compound	space group	system	functional	remark	result	experiment
(110)-oriented chalcopyrite silver gallium ditelluride surface	-	11.1 Å film	r2SCAN+D3(BJ)	doubtful: it includes the strain energy of another functional's geometry	E_surf 0.41 J/m²	-
ordered Li0.5Na0.5AgO	C2/c	-	DFT (PBE)	-	hole conductivity effective mass (directional harmonic mean) 0.686 mₑ; modulus of rigidity (Hill average) 16.99 GPa; polycrystalline Young's modulus (Hill) 46.10 GPa; max. Γ phonon freq. (computed cell) 501.6 cm⁻¹; Poisson's ratio (Hill) 0.356; longitudinal wave velocity of the polycrystalline aggregate 3.829 km s⁻¹	-
Zr2TiMoSi4	Pm	-	DFT (PBE)	-	D(E) averaged from about 0.4 eV below to about 0.4 eV above EF 0.568 states/eV per atom	-
aluminium trifluoride	-	2D sheet	DFT (PBE)	-	max. Γ phonon freq. (computed cell) 721.5 cm⁻¹	-
Ti4Fe8Sn3C	Pm-3m	-	DFT-LDA	-	cell volume per atom 12.0 Å3/atom	-
Ge2PBr	Pmn21	2D sheet, 1 layer	rev-vdW-DF2	-	mean nearest-neighbour distance 2.500 Å; out-of-plane distance between the outermost atoms 8.607 Å; a 3.757 Å; b lattice parameter 4.505 Å	-
Mg2SnSiO6	R3	Fe substituting for Si, 1 in 4	DFT (PBEsol)	-	calculated largest eigenvalue gap in the neighborhood of the Fermi level 1.241 eV; calculated electronic gap between occupied and empty levels 0.000 eV	-
Sb6SSe2Te6	Cm	2D sheet, 2 layers	HSE06@PBE	doubtful	valence band maximum below the vacuum level 4.51 eV	-
ordered In0.5Ga0.5P	Pmn21	-	HSE06@PBE	-	calculated Eg^dir 1.837 eV	In0.5Ga0.5P (alloy, F-43m): band gap = 1.9 eV (295 K)
ordered ZnSe0.75S0.25	P-43m	-	PW91	-	calculated E_gap 1.47 eV	-
ordered Mg2Si0.5Ge0.5	P4/mmm	Li(Mg), 1 in 16	PBE0	-	calculated largest eigenvalue gap in the neighborhood of the Fermi level 0.360 eV; calculated electronic gap between occupied and empty levels 0.000 eV	-
Zr2Nb3Si2N3	Cm	-	DFT (PBEsol)	-	D(E) averaged from about 0.4 eV below to about 0.4 eV above EF 0.465 states/eV per atom	-
Ta3VO8	C222	-	DFT (PBE)	doubtful	D(E) averaged from about 0.4 eV below to about 0.4 eV above EF 0.299 states/eV per atom	-
ordered KAl0.5In0.5Te2	I-42m	-	r2SCAN meta-GGA	-	max. Γ phonon freq. (computed cell) 303.8 cm⁻¹; KInTe2–KAlTe2 mixing energy (I4/mcm endmembers as reference) 2.937 meV/atom	-
ordered Si0.5Ge0.25Sn0.25	P3m1	Bi(Sn), 25% Bi	WC	-	D(E) averaged from about 0.4 eV below to about 0.4 eV above EF 0.218 states/eV per atom	-
Li2VMoO4	C2/m	-	DFT-LDA	-	D(E) averaged from about 0.2 eV below to about 0.2 eV above EF 0.383 states/eV per atom	-
epsilon-InSe	P-6m2	sheet, 3 layers	DFT-LDA	-	conduction band minimum below the vacuum level 5.10 eV	InSe (layered, R3m): electron affinity = 4.45 eV (few layers)
Ga2TeSe	R3m	sheet, 3 layers	PBE+rVV10L	doubtful	conduction band minimum below the vacuum level 3.94 eV	-
LuSiGeNbO8	I-4m2	-	WC	-	hole conductivity effective mass (directional harmonic mean) 4.088 mₑ	-
La4MgOS6	P63mc	Mg(La)^{0} (10-fold site), 24-atom cell, from the pure elements	r2SCAN meta-GGA	-	formation energy E_f 4.76 eV	-
zirconium disulphide	P63mc	2D sheet, 3 layers	r2SCAN+rVV10	doubtful	valence band maximum below the vacuum level 6.65 eV	ZrS2 (P-3m1): ionisation energy = 6.9 eV (single crystal, (001) face, photoemission threshold)
AlCu	P4/mmm	-	DFT (PBEsol)	-	cell volume per atom 13.1 Å3/atom	AlCu (C2/m): volume = 14.03 Å³/atom (diffraction)
ordered Hf0.25Zr0.75N	Pm-3m	S(N) (next to 6 Zr), 1 in 32	MACE-MPA-0 (machine-learned potential)	-	substitution energy E_sub 2.13 eV	-
(100)-oriented PdNiGeSi surface	Pmn21	5.1 Å film	DFT (PBE)	-	mean nearest-neighbour distance 2.334 Å; distance between the top and bottom atomic planes of the slab 3.494 Å; min. internuclear distance 2.263 Å	-